Calculated properties

| crystal | space group | case | functional | remark | calculated Eg (direct) [eV] | expt. |
|---|---|---|---|---|---|---|
| ordered In₀.₅Al₀.₅Sb | Pmn2₁ | +1.5% biaxial strain in the (100) plane | PBEsol | - | 0.183 | - |
| Na3LiS4 | P-6m2 | -1% uniaxial strain along [0001] | HSE06@PBE | - | 2.268 | - |
| In3Al3Sb3PAs2 | Cm | at 1 GPa | PBE | doubtful: the gap is so narrow that the bands may be crossed or inverted | 0.093 | - |
| TiSn3S5Se3 | Pm | - | r²SCANh | doubtful: the step to a band edge, which was taken from another method's bands, may not hold here | 0.888 | - |
| ordered Hf₀.₅Ti₀.₅O₂ | Pmc2₁ | -0.75% biaxial strain in the (100) plane | HSE06 | - | 4.670 | - |
| MgPbC2N4 | C2/m | - | AM05 | - | 1.590 | - |
| wurtzite indium(III) nitride | P6₃mc | +1.5% uniaxial strain along [0001] | HSE06 | - | 0.309 | unstrained InN (wurtzite, P63mc): band gap = 0.69 eV (298 K) |
| cubic caesium antimonide | Fm-3m | - | WC | - | 1.044 | Cs3Sb (alloy, Fd-3m): band gap = 1.6 eV (300 K) |
| ordered Sc₀.₆Al₀.₂Ga₀.₂N | Imm2 | - | WC | - | 1.027 | - |
| Al₂LuLaO₆ | I-42m | - | HSEsol | - | 5.319 | - |
| SnPbHf2O6 | Amm2 | - | PBE | - | 1.810 | - |
| BGaAlP₃ | Imm2 | - | PBEsol | - | 0.692 | - |
| Al₃ScZn₂O₈ | R-3m | +1.6% biaxial strain in the (0001) plane | PBEsol | - | 3.446 | - |
| ordered Ba₀.₅Ca₀.₅TiO₃ | Amm2 | - | rSCAN | - | 2.893 | - |
| clinopyroxene magnesium metagermanate | - | +4.5% uniaxial strain along [001] | PBE | - | 2.480 | unstrained MgGeO3 (Pbca): optical gap = 5.68 eV (polycrystal, 295 K, diffuse reflectance) |
| ordered Mg₀.₂₅Zn₀.₇₅O | Pm | at 4 GPa | r2SCAN | - | 1.810 | Mg0.25Zn0.75O (alloy, wurtzite, P63mc): band gap = 3.8 eV (film, 300 K, optical absorption) |
| ordered Mg₀.₅Zn₀.₅Al₂O₄ | F-43m | - | PW91 | - | 4.350 | - |
| Al₂Sc₂YN₅ | R3m | - | PBE | - | 1.318 | - |
| Al₃Y₂BN₆ | Cm | at 6 GPa | optB86b-vdW | - | 2.260 | - |
| Li2ScSbS4 | C2/m | - | GW (G0W0@PBE) | - | 2.667 | - |
| boron nitride | P-6m2 | - | B3PW91 | - | 6.144 | BN (hexagonal layered, P63/mmc): smallest direct gap = 6.36 eV (film, 300 K, photocurrent excitation spectroscopy) |
| hafnium germanate | P2₁/c | - | PBEsol | - | 2.337 | - |
| GaInScN₃ | Imm2 | +2.4% biaxial strain in the (001) plane, other dimensions held | PBEsol | - | 1.245 | - |
| ordered In₀.₅Ga₀.₅Se | - | two-dimensional (2D) nanosheet, +2.25% biaxial strain in its plane | PBEsol | - | 1.355 | - |
| WMoSe4 | P-3m1 | - | rev-vdW-DF2 | - | 1.334 | WMoSe4 (alloy, P63/mmc): smallest direct gap = 1.6 eV (80 K, reflectance) |
| 4H-carborundum | - | - | GW (G0W0@PBEsol) | - | 4.326 | SiC (cubic, F-43m): smallest direct gap = 6.0 eV (300 K) |
| ordered GaP₀.₇₅As₀.₂₅ | P-4m2 | -0.8% biaxial strain in the (001) plane | LDA | - | 1.354 | - |
| ZnSnSeTe | Pm | - | HSE06 | - | 0.257 | - |
| ordered Sn₀.₂₅Si₀.₇₅C | P-43m | - | HSE06@PBE | - | 2.553 | - |
| PtTiS₂Se₂ | P3m1 | on the lattice of SnPtS2Se2 | rev-vdW-DF2 | doubtful: the gap is so narrow that the bands may be crossed or inverted | 0.101 | - |
| titania | P4₂/nmc | - | GW (G0W0@PBE) | - | 3.868 | TiO2 (anatase, I41/amd): smallest direct gap = 3.5 eV |
| lithium orthotitanate | Cmcm | +1% uniaxial strain along [001] | HSE03 | doubtful: the step to a band edge, which was taken from another method's bands, may not hold here | 6.087 | - |